Simulation summary

r²SCAN run on KB₅C in P4/nmm, no. 129 finished: formation energy = -0.20 eV per atom
HSE06, on the structure from r²SCAN+rVV10, of the electrons alone, at long wavelengths run on LiF2 in C2/m finished: refractive index from the HSE06 hybrid functional = 1.430, birefringence Δn calculated with HSE06 = 0.370
r²SCAN run on LaThB₂N₂ in P2₁/m, no. 11 finished: magnetic moment per atom = 0.00 μB per atom
r²SCAN+rVV10 run on LiZrPtTl in F4̄3m, no. 216 (remark: without LO-TO splitting) finished: highest-frequency Γ mode without LO–TO splitting = 354 cm^-1
r²SCAN run on RbNa(IO₃)₂ in R3, no. 146 finished: density ρ = 4.30 g/cc, energy relative to competing phases = 23 meV/atom, atomization energy per atom = 3.10 eV per atom
LDA run on BiSiB₃O₈ in P2₁/c, no. 14 finished: magnetic moment per atom = 0.00 μB per atom
r²SCAN run on CaAgAs in P6̄2m, no. 189 finished: formation energy = -0.90 eV per atom
GGA-PBEsol run on ThPtAu in I4/mmm finished: line resistivity at 8 nm linewidth and 300 K (square cross-section) = 29.7 μΩ·cm
a Pourbaix diagram (r²SCAN, with tabulated energies of ions and oxides) run on LiCaCd in Imm2, no. 44, pH: 7 finished: energy above the Pourbaix hull at pH = 7 and E = 0 V = 2.62 eV per atom, proportion of atoms other than O and H forming aqueous or gaseous species at 0 V and pH 7 = 100 %, volume of O-bearing solid corrosion products normalized to the volume of material consumed (pH 7, 0 V) = 0.0
the Bethe-Salpeter equation (on r²SCAN's bands) run on KVMoO₆ in Pnma, no. 62 finished: S_1 exciton binding energy (BSE) = 2.054 eV, offset above S_1 of the lowest singlet exciton that is not optically dark = 571 meV, singlet–triplet energy gap ΔE_ST = 194.5 meV
GGA-PBEsol run on ZrIrPt in Pnma, no. 62 finished: formation energy = -0.85 eV per atom
r²SCAN+D4 run on Ga2PSCl in Pmn21 finished: conduction-band density of states effective mass = 0.94 m_e, minimum energy separation to the next conduction band for states near the CBM = 0.00 eV, electron effective mass in the lightest direction = 0.20 m_e, maximum directional electron effective mass = 3.15 m_e, splitting between the lowest and next conduction bands at the conduction band minimum = 0.05 eV, DOS effective mass m_d* for holes = 1.15 m_e